Simulation summary

Y<sub>3</sub>TlZnP<sub>4</sub> [P-43m], at p = 3 GPa
functional: GGA-PBE
mean atomic volume: 28 A^3/atom

ordered Sn<sub>0.25</sub>Si<sub>0.75</sub>O<sub>2</sub> [Immm]
functional: HSE06 hybrid DFT
calculated E<sub>g</sub>^dir: 5.673 eV

RuPdNi<sub>2</sub>Ge<sub>4</sub> [Pm]
functional: DFT-LDA
remark: doubtful: it includes the strain energy of another functional's geometry
formation energy per atom: -0.4 eV atom⁻¹

GeSi<sub>2</sub>O<sub>6</sub> [C2], +0.5% isotropic strain within the (100) plane
functional: HSE06@PBE
calculated band-gap energy: 6.3 eV

K2PO3F [Pnma], +2.4% uniaxial strain along [100]
functional: r2SCAN meta-GGA
mean atomic volume: 16 A^3/atom
lab value: unstrained K2PO3F (Pnma): volume 16.29 Å³/atom (diffraction)

ScLuAl<sub>2</sub>O<sub>6</sub> [P-3m1]
functional: HSE03
calculated band-gap energy: 5.4 eV

ordered InTe<sub>0.25</sub>Se<sub>0.625</sub>S<sub>0.125</sub>, two-dimensional (2D) nanosheet, +3% in-plane uniaxial strain perpendicular to the shortest lattice vector, other dimensions fixed
functional: GGA-PBEsol
calculated E<sub>g</sub>^dir: 1.330 eV

Zn<sub>7</sub>Se<sub>2</sub>Te<sub>5</sub> [R3m], biaxially strained by -2.4% in the (0001) plane, cell otherwise fixed
functional: GGA-PBE
⟨d<sub>NN</sub>⟩: 2.552 Å
shortest center-to-vertex distance in the Zn coordination polyhedron: 2.460 Å
distance from zinc to the furthest atom in its first coordination sphere: 2.650 Å

bcc Ta
functional: GGA-PBE
density of states N(E) averaged over approximately E<sub>F</sub> ± 0.2 eV: 1.350 states/eV per atom
average band velocity magnitude at E<sub>F</sub>: 5.877 10⁵ m/s

VSSe, two-dimensional (2D) nanosheet, -1% in-plane biaxial strain
functional: r2SCAN meta-GGA
remark: doubtful
electron affinity χ: 5.7 eV

TiTaCo<sub>6</sub> [P4/mmm], uniaxially strained by +1.2% along [100]
functional: GGA-PBE
density of states N(E) averaged over approximately E<sub>F</sub> ± 0.2 eV: 1.022 states/eV per atom

Ba<sub>2</sub>CaWO<sub>6</sub> [I4/m]
functional: r2SCAN meta-GGA
mean atomic volume: 15 A^3/atom
lab value: volume 14.81 Å³/atom (diffraction)

TiCoSi<sub>4</sub> [Amm2]
functional: PET-OMat-S (machine-learned potential)
minimum optical phonon frequency ω<sub>min</sub> at the Γ point (imaginary modes negative): 63.14 1/cm

InB<sub>3</sub>P<sub>2</sub>Sb<sub>2</sub> [Pm]
functional: GGA-PBE
density of states N(E) averaged over approximately E<sub>F</sub> ± 0.2 eV: 0.293 states/eV per atom

ordered CdS<sub>0.25</sub>Se<sub>0.25</sub>Te<sub>0.5</sub> [Pm]
functional: GGA-PBE
Hill shear modulus: 14.21 GPa
Hill Young's modulus E<sub>H</sub>: 38.21 GPa

ordered Sn<sub>0.5</sub>Si<sub>0.5</sub>O<sub>2</sub> [Pmn2<sub>1</sub>]
functional: GGA-PBE
CBM effective mass: 0.28 m_e

cubic Na<sub>3</sub>SbSe<sub>4</sub>, -2.4% isotropic strain within the (001) plane
functional: GGA-PBEsol
E<sub>strained</sub> − E<sub>unstrained</sub>: 3.546 meV atom⁻¹
mean in-plane stress (negative in compression): -0.914 GPa

ordered Sn<sub>0.4</sub>Ge<sub>0.6</sub>Se [C2/m], -2% isotropic strain within the (001) plane
functional: rev-vdW-DF2
E<sub>strained</sub> − E<sub>unstrained</sub>: 7.008 meV atom⁻¹
mean in-plane stress (negative in compression): -2.248 GPa

AgO [P4<sub>2</sub>/mmc], +1.5% isotropic strain within the (001) plane
functional: DFT-LDA
calculated band-gap energy: 0.0 eV
lab value: unstrained AgO (P21/c): band gap 1.0 eV (lower end of a quoted experimental range)

Ni<sub>4</sub>N [Pm-3m]
functional: WC
net magnetic moment μ: 0.3 μ_B/atom

Ca<sub>2</sub>TiBiO<sub>6</sub> [Fm-3m]
functional: r2SCAN meta-GGA
calculated band-gap energy: 0.0 eV

delafossite CuAlO<sub>2</sub> [R-3m]
functional: GW (G0W0@PBE)
calculated band-gap energy: 3.0 eV

Cu<sub>3</sub>TaSe<sub>4</sub> [P-43m]
functional: r2SCAN+rVV10
mean atomic volume: 22 A^3/atom

MnSe [F-43m], in the ferromagnetic phase
functional: r2SCAN meta-GGA
net magnetic moment μ: 2.5 μ_B/atom